According to BEEF-vdW, Ir$_3$AlCu$_2$ in P4mm has a calculated electronic band gap of 0.00 eV.

At the LDA level, Li$_2$HfZr$_3$N$_6$ in Cm shows a calculated electronic band gap of 1.79 eV.

According to HSE06, MgAgAs-type TiPtGe (+0.75% uniaxial deformation along [110]) has a calculated electronic band gap of 1.61 eV.

According to HSE12, chalcopyrite AgInTe$_2$ (at 2 GPa) has a calculated electronic band gap of 1.36 eV. In the lab, AgInTe2 (I-42d) at ambient pressure shows a band gap of 0.95 eV (photoconductivity).

At the RS-DDH level, C$_6$H$_6$INO in P2$_1$ (at 1 GPa) shows a calculated electronic band gap of 5.41 eV.

According to r²SCAN, Ga$_4$Al$_3$N$_3$As$_4$ in Imm2 (biaxially strained by +2% in the (010) plane) has a calculated electronic band gap of 0.00 eV.

According to HISS, CaTiH$_4$ in R$\bar{3}$m has a calculated electronic band gap of 0.00 eV.

According to LDA, ZnS$_2$C$_2$O$_6$F$_6$ in R$\bar{3}$ has a calculated electronic band gap of 5.94 eV.